First-principles data

PbS, sheet | PBE | mean distance to the nearest neighbour 2.692 Å | height between the outermost atoms 2.812 Å | lattice constant a 4.246 Å | mean distance from the Pb site to its 3 nearest neighbours 2.900 Å
Mg2Pd3O8 in P63mc | PBEsol | lowest optical phonon at the zone centre (negative if imaginary) 78.58 cm⁻¹
Li2TaNbO6 in R-3, No. 148, at 4 GPa | mBJ | calculated band gap 3.88 eV
La2Cl3I3 in Amm2, -1.5% uniaxial strain along [100] | PBE+D3(BJ) | calculated smallest direct gap 1.838 eV
HfTa4C2N3 in R3m, No. 160, at 8 GPa | PBE | density of states within about 0.2 eV of the Fermi level 0.285 states/eV per atom
L10 TiGa, +1.6% biaxial strain in the (001) plane | SevenNet-0 (machine-learned potential) (remark: without LO-TO splitting) | highest zone-center phonon frequency 199 cm⁻¹
fluorite-type NiSi2, +1% biaxial strain in the (001) plane | PBEsol | density 4.820 g/cm³ | mean distance to the nearest neighbour 2.343 Å | shortest distance from Si to its first shell of neighbours 2.343 Å | longest distance from Si to its first shell of neighbours 2.343 Å | strain normal to the (001) plane -1.441 % [experiment: unstrained NiSi2 (C1, Fm-3m): density = 4.859 g/cm³ (X-ray)]
Ag2PdO2 in Immm, No. 71, at 8 GPa | WC | lowest optical phonon at the zone centre (negative if imaginary) 38.21 cm⁻¹
Sc3InGaN5 in I4mm, +1% uniaxial strain along [001] | PBEsol | energy relative to the unstrained cell 0.816 meV/atom | uniaxial stress, positive in tension 2.532 GPa
ScBN2 in P3m1 | HSE06 | calculated band gap 2.45 eV
SnGe2Te3 in Immm | HSE06 | calculated smallest direct gap 0.179 eV
SnGe in I-4m2, No. 119 | PBE+D3(BJ) | density of states within about 0.2 eV of the Fermi level 0.418 states/eV per atom | mean Fermi velocity 12.91 10⁵ m/s
NbC in F-43m, No. 216 | PBEsol | elastic constant C44 75.08 GPa | Poisson's ratio (Hill average) 0.357 | longitudinal speed of sound in a polycrystal 7.025 km/s | transverse speed of sound in a polycrystal 3.313 km/s | elastic Debye temperature 462.6 K [experiment: NbC (NaCl type, Fm-3m): Debye temperature = 761 K (calorimetric); NbC (fcc, Fm-3m): Poisson's ratio = 0.21]
Li2TeO3 in Cmm2, No. 35 | PBE+D3(BJ) (remark: doubtful) | mean electron effective mass 0.80 electron masses
LiAu2As2 in I4/mmm, No. 139, on the lattice of LiAu2P2 | PBE | mean distance to the nearest neighbour 2.582 Å | mean distance from the As site to its first shell of neighbours 2.285 Å
Pb2MoO5 in C2/m, No. 12, +1% uniaxial strain along [100] | PBEsol | lattice constant a 14.27 Å | lattice constant b 5.757 Å | lattice constant c 7.303 Å | density 7.121 g/cm³ | mean distance to the nearest neighbour 1.970 Å | shortest distance from O to its first shell of neighbours 1.766 Å [experiment: Pb2MoO5 (C2/m): a = 14.222, b = 5.785, c = 7.326 Å (single crystal, single-crystal X-ray diffraction, on the paper's own axes); unstrained Pb2MoO5 (C2/m): density = 7.1 g/cm³ (single crystal)]
W2ReO9 in Cmmm, No. 65 | PBEsol | density of states within about 0.4 eV of the Fermi level 0.135 states/eV per atom
InB6Sb7 in R3m, No. 160 | PET-OMat-S (machine-learned potential) | bulk modulus 65 GPa
Mg3CdZn2O6 in Cm, No. 8, +2% biaxial strain in the (001) plane, other dimensions held | PBE | mean electron effective mass 0.24 electron masses
Sr2ZrTiO6 in P4/mmm, No. 123 | PBE | volume 13.4 Å³ per atom
tiemannite (HgSe) | PBEsol+D3 | calculated band gap 0.00 eV [experiment: band gap = 0.0 eV (zero-gap material)]
BaSrHf2O6 in P4/mmm, No. 123 | HSE06@PBE | calculated smallest direct gap 5.714 eV
RbLiH2 in P4/mmm | TPSS | calculated smallest direct gap 2.227 eV
rock-salt TiC in Fm-3m, No. 225 | PBE | density 4.892 g/cm³ | mean distance to the nearest neighbour 2.166 Å | lattice constant a 4.332 Å | mean distance from the Ti site to its 6 nearest neighbours 2.166 Å [experiment: density = 4.93 g/cm³ (face-centred cubic, 298 K), a = 4.32 Å]
Bi2Te2Se, sheet, -0.75% biaxial strain in its plane | PBEsol | mean electron effective mass 0.09 electron masses
TaW in Cmme, -1% biaxial strain in the (100) plane | r²SCAN | longest distance from Ta to its first shell of neighbours 3.274 Å | strain normal to the (100) plane 0.962 %
LaTeCl in P4/nmm, No. 129, -2.4% uniaxial strain along [110] | AM05 | calculated band gap 0.50 eV
Sc2Se2Te, sheet | PBEsol | calculated band gap 0.34 eV
Bi3ZnN in Pm-3m, No. 221, on the lattice of Ir3ZnN | PBE (remark: doubtful) | density of states within about 0.2 eV of the Fermi level 0.550 states/eV per atom
TiNbRu2 in P4/mmm, No. 123 | revTPSS (remark: doubtful: it includes the strain energy of another functional's geometry) | formation energy -0.47 eV per atom
Li4AsH in I41/a, -2.25% uniaxial strain along [001], other dimensions held | PET-MAD-S 1.6+D3(BJ) (machine-learned potential) | energy relative to the unstrained cell 1.879 meV/atom | uniaxial stress, positive in tension -1.827 GPa
fluorite-type Al2Cu in Fm-3m, +1.5% biaxial strain in the (001) plane | EAM (force field) | volume 15.4 Å³ per atom [experiment: unstrained Al2Cu (I4/mcm): volume = 14.96 Å³/atom (diffraction)]